Calculated properties

NaBaBiZrO6 (F-43m) by r²SCAN -> shortest Bi–O distance 2.08 Å, shortest Zr–O distance 2.08 Å, shortest Ba–O distance 2.94 Å, shortest Na–O distance 2.94 Å
La7Pd3 (No. 186) by r²SCAN -> D(EF) 1.04 per eV per atom
Rb2AsCl5 (No. 107) by r²SCAN+rVV10 -> electron effective mass m* 1.10 mₑ
Sr2FeAuO6 (No. 12) by r²SCAN+U -> average QTAIM atomic volume of Sr 15.5 Å³, average QTAIM atomic volume of Fe 7.2 Å³, average QTAIM atomic volume of Au 11.8 Å³, average QTAIM atomic volume of O 12.2 Å³
Sr3AgSbO6 (No. 167) by r²SCAN -> average QTAIM atomic volume of Ag 19.7 Å³, average QTAIM atomic volume of Sr 16.6 Å³, average QTAIM atomic volume of Sb 8.8 Å³, average QTAIM atomic volume of O 14.2 Å³
LaTeF (No. 194) by r²SCAN -> effective mass of electrons in the (001) plane 0.42 mₑ, electron effective mass along c 0.31 mₑ
HfNbAg2Ge4 (P4mm) by r²SCAN -> modulus of rigidity 64.8 GPa, Young's modulus E 166 GPa, ν 0.28, calculated density 9.35 g cm⁻³, inverse volume compressibility 124 GPa, universal anisotropy index (5G_V/GR + KV/KR − 6) 0.70
Ba3Sc2TaO9 (No. 164) by r²SCAN -> mean atomic volume 14 Å³/atom
Fe3Ni6Rh (P21/m) by r²SCAN -> number of 3d electrons per iron atom in filled states 6.6, Fe 3d-band center vs. EF (occupied states) -3.33 eV, number of 3d electrons per nickel atom in filled states 8.8, Ni 3d-band center vs. EF (occupied states) -2.43 eV, number of 4d electrons per rhodium atom in filled states 8.4, Rh 4d-band center vs. EF (occupied states) -3.30 eV
PbTiO3 (No. 12) by r²SCAN+rVV10 -> shortest Ti–O distance 1.78 Å, shortest Pb–O distance 2.40 Å
Sc2Ti (C2/m) by r²SCAN -> principal component of the electric field gradient at the titanium site 0.95 ×10²¹ V/m², titanium electric field gradient (EFG) asymmetry parameter 0.55, Ti quadrupolar coupling constant CQ (absolute value) 5.69 MHz, highest zero-field quadrupole resonance frequency of the Ti nuclei 1.18 MHz
LiFeF6 (No. 102) by HSE06 -> highest Fe on-site moment magnitude within atom-centered spheres 2.54 μ_B
RbCoScCl6 (No. 5) by r²SCAN+U+rVV10 -> electron effective mass m* 25.00 mₑ
Rh2ZrSb (No. 194) by r²SCAN -> bare conduction-electron plasma energy Ep 4.12 eV, smallest eigenvalue of the unscreened plasma frequency tensor 2.25 eV, lowest plasmon frequency 13.80 eV, solar absorptance of an opaque sample 49 %, luminous transmittance of a 10 nm thick film 32 %, hyperbolic window width 0.13 eV
Zr9Pt11 (No. 87) by r²SCAN -> bare conduction-electron plasma energy Ep 2.48 eV, smallest eigenvalue of the unscreened plasma frequency tensor 2.34 eV, lowest plasmon frequency 13.10 eV, solar absorptance of an opaque sample 44 %, luminous transmittance of a 10 nm thick film 29 %, hyperbolic window width 0.00 eV
CuGaSeS (No. 9) by r²SCAN -> modulus of rigidity 35.7 GPa, Young's modulus E 92.7 GPa, ν 0.30, calculated density 5.04 g cm⁻³, inverse volume compressibility 77.1 GPa, universal anisotropy index (5G_V/GR + KV/KR − 6) 0.80
NiCrN2 (No. 122) by r²SCAN -> number of 3d electrons per nickel atom in filled states 8.4, Ni 3d-band center vs. EF (occupied states) -2.65 eV, number of 3d electrons per chromium atom in filled states 4.4, Cr 3d-band center vs. EF (occupied states) -3.37 eV, number of 2p electrons per nitrogen atom in filled states 4.2, N 2p-band center vs. EF (occupied states) -4.97 eV
RuBi4I2 (No. 87), 99Ru Mössbauer effect by r²SCAN+rVV10 -> Ru Mössbauer shift δ (w.r.t. Ru metal) -0.56 mm/s, eQV_zz(Ru) -0.23 mm/s, principal component of the electric field gradient at the ruthenium site -2.97 ×10²¹ V/m², ruthenium electric field gradient (EFG) asymmetry parameter 0.00
YRhSi3 (No. 107) by r²SCAN -> intraband plasma frequency 4.36 eV, vF,rms 6.54 ×10⁵ m/s, product of electrical resistivity ρ and carrier mean free path λ 17.9 ×10⁻¹⁶ Ω m², lowest free-carrier plasma energy 4.05 eV, plasma frequency along the direction where it is highest 4.51 eV, ρλ along the most favorable axis 17.4 ×10⁻¹⁶ Ω m²
TlSr(CO3)2 (No. 15) by r²SCAN -> shortest C–O distance 1.26 Å, shortest Tl–O distance 2.45 Å, shortest Sr–O distance 2.56 Å
NaNiH3 (No. 221) by r²SCAN -> average Na Bader charge 0.84 e, average Ni Bader charge 0.41 e, average H Bader charge -0.42 e
Tl3Pb2USe6 (No. 12) by r²SCAN+rVV10 -> formation energy per atom -0.8 eV/atom
Sc2RhAl (P4/mmm) by r²SCAN -> intraband plasma frequency 4.32 eV, vF,rms 4.89 ×10⁵ m/s, product of electrical resistivity ρ and carrier mean free path λ 13.6 ×10⁻¹⁶ Ω m², lowest free-carrier plasma energy 4.08 eV, plasma frequency along the direction where it is highest 4.76 eV, ρλ along the most favorable axis 12.4 ×10⁻¹⁶ Ω m²
FeHfSbO6 (No. 102) by HSE06 -> calculated smallest valence-to-conduction band separation at the same k-point 3.42 eV, calculated band gap with SOC 3.42 eV
KNa2CuF6 (No. 14) by r²SCAN shifted to the HSE06 gap -> n∞ 1.49, ion-clamped dielectric constant 2.23, real refractive index (589 nm) 1.52, birefringence Δn at long wavelengths 0.007, birefringence (λ = 589 nm) 0.011, Abbe number (νd) 22
heidornite (Na2Ca3B5O8(SO4)2(OH)2Cl) by HSE06 -> calculated smallest valence-to-conduction band separation at the same k-point 7.53 eV, calculated band gap with SOC 7.51 eV
Cr2CoRh9 (P4/mmm) by r²SCAN -> D(EF) 0.88 per eV per atom
AuVSe2 (No. 194) by r²SCAN -> shortest Au–Se distance 2.43 Å, shortest V–Se distance 2.52 Å
CsIO3 (R3m) by r²SCAN -> mh* (ab plane) 1.7 mₑ, mh* (∥ c) 0.84 mₑ
SrScHfPt2 (No. 119) by r²SCAN -> wavelength of the reflectance dip 630 nm, reflectance at the dip 42 %
YTi(PO4)2 (No. 5) by r²SCAN+U -> C11 93.6 GPa, C12 16.8 GPa, C13 51.9 GPa, C22 181 GPa, C23 95.9 GPa, C33 162 GPa
ZnS (No. 156) by r²SCAN -> modulus of rigidity 35.6 GPa, Young's modulus E 92.8 GPa, ν 0.30, calculated density 4.13 g cm⁻³, inverse volume compressibility 78.5 GPa, universal anisotropy index (5G_V/GR + KV/KR − 6) 0.58 [experiment: ZnS (F-43m): Poisson's ratio = 0.32 (295 K, Voigt-Reuss-Hill average of measured elastic constants); ZnS (phase not stated): Young's modulus = 74.5 GPa, density = 4.09 g/cm³ (298 K, CVD); ZnS (zincblende, F-43m): bulk modulus = 77 GPa; ZnS (β, F-43m): shear modulus = 31.2 GPa]